{"compound": "Ba2SiSe4", "space_group": "P21/m", "method": "HSE06 hybrid DFT", "theoretical minimum vertical gap between the valence and conduction bands [eV]": 3.29, "theoretical band gap including spin-orbit coupling [eV]": 3.22}
{"compound": "Ti4CrGe3", "space_group": "P-31m, No. 162", "method": "r2SCAN meta-GGA", "rigidity modulus [GPa]": 84, "Young's modulus (Y) [GPa]": 207}
{"compound": "Sc6CN2", "space_group": "C2/m, No. 12", "system": "interstitial iron atom", "method": "r2SCAN meta-GGA", "E_bind (single Fe interstitial) [eV]": -2.31, "change in cell volume induced by one extra iron atom [Å3]": 12.5, "change in the cell's net magnetic moment due to a single iron interstitial [μB]": 0.00}
{"compound": "In2BiAs (001) surface", "space_group": "I-42d, No. 122", "method": "r2SCAN+rVV10", "surface formation energy [J m-2]": 0.63}
{"compound": "SrZn4O5", "space_group": "P3m1, No. 156", "method": "HSE06 hybrid DFT", "theoretical energy gap [eV]": 1.58}
{"compound": "Ta3W", "space_group": "Immm", "system": "(010) surface", "method": "r2SCAN meta-GGA", "electron work function [eV]": 4.84}
{"compound": "Ba2ZnV2O8", "space_group": "P21/c", "system": "(100) surface", "method": "r2SCAN+U", "E_vac − E_VBM [eV]": 6.70}
{"compound": "CaNbB4", "space_group": "Pbam, No. 55", "method": "r2SCAN meta-GGA", "mean atomic volume [Å3/atom]": 11.1}
{"compound": "CdO", "space_group": "Fm-3m, No. 225", "experimental value": "volume 12.95 Å³/atom (diffraction)", "method": "r2SCAN+rVV10", "mean atomic volume [Å3/atom]": 12.9}
{"compound": "ScZnIn", "space_group": "P63mc", "method": "r2SCAN meta-GGA", "theoretical density [g/cm³]": 6.21, "energy relative to the most stable decomposition products [meV/atom]": -40, "cohesive energy [eV/atom]": 3.11, "density of states at the Fermi level [per eV per atom]": 0.18}
{"compound": "CaLa2S4", "space_group": "I-42d, No. 122", "experimental value": "CaLa2S4 (Th3P4 type, I-43d): band gap 2.7 eV (powder)", "method": "an optimally tuned hybrid with spin-orbit coupling", "theoretical energy gap [eV]": 3.42}
{"compound": "ordered Ge0.5Si0.5S2", "space_group": "I-4, No. 82", "method": "HSE06 hybrid DFT", "theoretical minimum vertical gap between the valence and conduction bands [eV]": 3.79, "theoretical band gap including spin-orbit coupling [eV]": 3.47}
{"compound": "ordered Ga0.75Al0.25P", "space_group": "I-42m, No. 121", "system": "zinc at the gallium position", "method": "a hydrogen-like model (on r2SCAN's band mass)", "remark": "a hydrogen-like estimate", "deepest defect transition level, from the nearer of the VBM and CBM [eV]": 0.07, "acceptor charge transition level referenced to the VBM [eV]": 0.07}
{"compound": "Y2Bi2O (201) surface", "space_group": "C2/m, No. 12", "method": "r2SCAN+rVV10", "surface formation energy [J m-2]": 0.75}
{"compound": "HgGaAlS4", "space_group": "I-4, No. 82", "method": "r2SCAN meta-GGA", "magnetic moment [μB/atom]": 0.00}
{"compound": "LaRhGeO", "space_group": "P4/nmm, No. 129", "method": "r2SCAN meta-GGA", "formation energy from the elements [eV/atom]": -2.08}
{"compound": "Y6In3O2", "space_group": "I4/mmm, No. 139", "method": "r2SCAN+rVV10", "theoretical energy gap [eV]": 0.00}
{"compound": "ordered ScTe0.8Se0.2 (101) surface", "space_group": "C2/m, No. 12", "method": "r2SCAN meta-GGA", "electron work function [eV]": 3.07}
{"compound": "ordered CsSmGe0.875Si0.125Se4", "space_group": "P1, No. 1", "method": "HSEsol", "remark": "4f levels left out", "theoretical energy gap [eV]": 2.56}
{"compound": "Ti6PdGaN2", "space_group": "Fm-3m, No. 225", "method": "r2SCAN meta-GGA", "remark": "the magnetic order is undecided", "largest local moment [μB]": 0.18, "saturation magnetisation μ_0M_s [T]": 0.14, "absolute spin polarisation at the Fermi level [%]": 55, "energy change from FM to the most stable non-FM ordering [meV per magnetic atom]": 3}
{"compound": "Ac3Al5O12", "space_group": "Ia-3d", "method": "HSE06 hybrid DFT", "theoretical minimum vertical gap between the valence and conduction bands [eV]": 5.00, "theoretical density [g/cm³]": 6.70, "energy relative to the most stable decomposition products [meV/atom]": 121}
{"compound": "CdAlAsTe", "space_group": "R3m, No. 160", "method": "G₀W₀@r2SCAN (with r2SCAN's spin-orbit coupling added)", "theoretical minimum direct band gap (G0W0+SOC) [eV]": 1.20, "theoretical G0W0+SOC direct–fundamental gap difference [eV]": 0.00}
{"compound": "A15 V3Pd", "space_group": "Pm-3n, No. 223", "experimental value": "band gap 0 eV (A15, a metal, no gap)", "method": "r2SCAN meta-GGA", "theoretical energy gap [eV]": 0.00}
{"compound": "Co2GaGe2 (0001) surface", "space_group": "P-3m1, No. 164", "system": "NM calculation", "method": "r2SCAN meta-GGA", "electron work function [eV]": 4.84}